First-principles data

AM05 run on In2Ag2GeSe6 [Cc, No. 9] finished: cell volume per atom = 26.3 Å^3/atom [expt.: volume 25.76 Å³/atom (diffraction)]
rVV10 run on gadolinium hexaboride (GdB6) [Pm-3m, No. 221] finished: cell volume per atom = 10.0 Å^3/atom [expt.: volume 9.93 Å³/atom (diffraction)]
r²SCAN+D3 run on elpasolite cesium silver antimony chloride finished: cell volume per atom = 30.1 Å^3/atom [expt.: volume 30.32 Å³/atom (213 K, diffraction)]
optB88-vdW run on orthorhombic alpha-copper(I) thiocyanate finished: cell volume per atom = 16.4 Å^3/atom [expt.: volume 16.53 Å³/atom (diffraction)]